ScGe2SbSe5 (P3m1) | LDA (VWN) | calculated min. direct gap: 0.626 eV
Heusler FeCo2In (Fm-3m), +3% (001) biaxial strain, out-of-plane dimension fixed | PBE | average band velocity magnitude at E_F: 4.207 10⁵ m/s | maximum site-projected spin moment: 2.863 Bohr magnetons | E_strain: 22.97 meV per atom | mean in-plane normal stress in the tension-positive convention: 8.715 GPa
TaNbN2 (P-6m2), +1% isotropic strain within the (0001) plane | PET-OMAD-S (machine-learned potential) | average volume per atom: 11 A^3/atom
AgFeOTe (R3m) | PET-OMat-S (machine-learned potential) (remark: not the ground state) | average volume per atom: 21 A^3/atom
Al4AsSb3 (P-4m2) | PET-MAD-S 1.6 (machine-learned potential) | average volume per atom: 28 A^3/atom
Fe2Ni (P-3m1) | PBE | enthalpy of formation: 0.0 eV per atom
Sn2GeSi (P-4m2), at 3 GPa | PET-MAD-S 1.6 (machine-learned potential) | average volume per atom: 27 A^3/atom
Ti2GeO2, nanosheet | SCAN | EA: 5.2 eV
CdF2, nanosheet | rSCAN | enthalpy of formation: -2.3 eV per atom
Pb2TiReO6 (Fm-3m), at the lattice parameters of Ca2TiReO6 | revTPSS (remark: doubtful) | D(E) averaged from about 0.2 eV below to about 0.2 eV above E_F: 0.406 states/eV per atom
InGaSb2 (Cm), +1.2% isotropic strain within the (100) plane | PET-OMAD-S (machine-learned potential) | E_strain: 2.581 meV per atom | mean in-plane normal stress in the tension-positive convention: 1.092 GPa
V2RuCoSi2 (Pmn21), under +1.2% shear between [010] and [001] | PBE | mean distance to the closest neighbouring atom: 2.381 Å | distance from vanadium to the closest atom in its first coordination shell: 2.531 Å | d_max from V to its first coordination shell: 2.891 Å
Ti2NbN3 (Immm), +0.75% isotropic strain within the (001) plane | rev-vdW-DF2 | D(E) averaged from about 0.2 eV below to about 0.2 eV above E_F: 0.431 states/eV per atom
Zr2Nb3N5 (R-3m), pressure: 20 GPa | PBEsol | unit-cell parameter a: 3.090 Å | c lattice constant: 37.60 Å | density: 8.510 g/cc | mean distance to the closest neighbouring atom: 2.172 Å
ZrTiO4 (P-4m2) | SevenNet-l3i5 (machine-learned potential) | enthalpy of formation: -3.0 eV per atom; vs observed: ZrTiO4 (alloy, Pbcn): formation enthalpy = -2024 kJ/mol (298 K, oxide-melt solution calorimetry)
FePt2Ni (P4/mmm), +3% (110) biaxial strain, out-of-plane dimension fixed | PBEsol | magnetization M: 1.2 μ_B/atom
Ti2N2FBr, nanosheet, under an in-plane biaxial strain of +1.5% | RPBE (remark: doubtful) | EA: 5.8 eV
simple cubic Bi | r2SCAN | D(E) averaged from about 0.2 eV below to about 0.2 eV above E_F: 0.545 states/eV per atom | average band velocity magnitude at E_F: 17.40 10⁵ m/s
AgMg2GaS4 (Pmn21) | SevenNet-l3i5 (machine-learned potential) | enthalpy of formation: -1.0 eV per atom
2H-AlN | GW (G0W0 from PBEsol) | calculated band gap: 5.6 eV; vs observed: band gap = 6.2 eV (2H, 300 K)
BaSrZr2O6 (P4/mmm), -2.4% biaxial strain in the (110) plane | PBEsol | electron band mass: 0.47 m₀
Sn2Si3Ge5 (Imm2), +1% isotropic strain within the (001) plane | PBE | unit-cell parameter a: 4.166 Å | length of lattice vector b: 20.89 Å | c lattice constant: 5.775 Å | density: 4.525 g/cc | mean distance to the closest neighbouring atom: 2.475 Å | distance from germanium to the closest atom in its first coordination shell: 2.425 Å
HfTa2Nb2N5 (I4mm), +0.8% isotropic strain within the (001) plane | revTPSS | calculated band gap: 0.0 eV
Tl2MnVF7 (Imma) | PBE+U | enthalpy of formation: -2.8 eV per atom
MoSeTe, nanosheet, uniaxial Δa/a_0 = +3%, with a the shortest lattice vector | PET-OMAD-S (machine-learned potential) | frequency of the lowest Γ-point optical mode (negative values denote imaginary frequencies): 134.4 cm-1
NaCl-type SnSe, -0.8% isotropic strain within the (001) plane | HSE06 | calculated band gap: 0.3 eV; vs observed: unstrained SnSe (orthorhombic Pnma layered): band gap = 0.86 eV (300 K, earlier reports)
KAg2PS4 (I-42m), +3% (100) biaxial strain, out-of-plane dimension fixed | PBEsol (remark: without LO-TO splitting) | maximum zone-center phonon frequency (no LO-TO splitting): 496 cm-1
Ti2ZrCN2 (I4/mmm), -3% isotropic strain within the (110) plane | SevenNet-0 (machine-learned potential) | average volume per atom: 10 A^3/atom
WMoS4, nanosheet, under an in-plane biaxial strain of +0.75% | GLLB-SC | calculated band gap: 2.4 eV
Sn3C2Ge (P63mc), -1.5% biaxial strain in the (0001) plane | revTPSS | average volume per atom: 20 A^3/atom
Ca2TiSnO6 (P4mm), at the lattice parameters of Pb2TiSnO6 | PBEsol (remark: doubtful) | hole eff. mass (directional harmonic avg.): 1.599 m₀
Pb2SnTiO6 (Fm-3m) | PBEsol | hole eff. mass (directional harmonic avg.): 0.526 m₀ | G_VRH: 50.14 GPa | VRH-averaged elastic modulus E: 137.4 GPa | relative energy E_rel (reference: P4mm structure): 15.83 meV per atom